{"formula": "ordered Cd0.5Hg0.5S0.5Te0.5", "sg": "R3m, #160", "xc": "rev-vdW-DF2", "mean atomic volume [A^3/atom]": 31.2}
{"formula": "Bi2CdSr2", "sg": "Cmc21, #36", "xc": "DFT-HSE06", "mean atomic volume [A^3/atom]": 35.8}
{"formula": "CaPdGa2Sn", "sg": "I4mm", "xc": "DFT-r2SCAN", "mean atomic volume [A^3/atom]": 21.3}
{"formula": "ZnN", "sg": "F-43m, #216", "xc": "DFT-PBEsol", "mean atomic volume [A^3/atom]": 11.5}
{"formula": "rutile-type IrO2", "xc": "DFT-HSE06", "mean atomic volume [A^3/atom]": 10.4, "expt.": "volume = 10.68 Å³/atom (diffraction)"}
{"formula": "Pd2Ta", "sg": "Immm, #71", "case": "ε_biax = -2.25% in the (100) plane", "xc": "DFT-HSE06", "mean atomic volume [A^3/atom]": 15.5, "expt.": "unstrained Pd2Ta (Immm): volume = 15.36 Å³/atom (diffraction)"}
{"formula": "SrAl", "sg": "R-3m", "xc": "DFT-HSE06", "mean atomic volume [A^3/atom]": 37.1}
{"formula": "cubic SnCa2", "sg": "Fm-3m, #225", "xc": "DFT-PBEsol", "mean atomic volume [A^3/atom]": 34.8}
{"formula": "B1 NaBr", "xc": "DFT-HSE06", "mean atomic volume [A^3/atom]": 26.9, "expt.": "volume = 26.64 Å³/atom (diffraction)"}
{"formula": "Al3PtRh2", "sg": "P4/mmm, #123", "xc": "DFT-r2SCAN", "mean atomic volume [A^3/atom]": 13.6}
{"formula": "PbSiGe6", "sg": "I-4, #82", "xc": "SCAN", "mean atomic volume [A^3/atom]": 24.3}
{"formula": "TlCs3F4", "sg": "R3m, #160", "xc": "r2SCAN+D3(BJ)-ATM", "mean atomic volume [A^3/atom]": 26.0}